Calculated properties

crystal & space group & case & expt. & functional & volume [Å³/atom] \\
\hline
Mo1 Si2 Ti3 & Fmm2 & uniaxial [010] strain of -1% & - & PBEsol & 14.7 \\
Sc2PSb & P4/mmm & - & - & PBEsol & 21.4 \\
cubic caesium silver indium chloride & - & - & volume = 28.68 Å³/atom (213 K, diffraction) & PBEsol & 28.0 \\
BaAg2SiS2Te2 & C2 & - & - & r2SCAN & 27.7 \\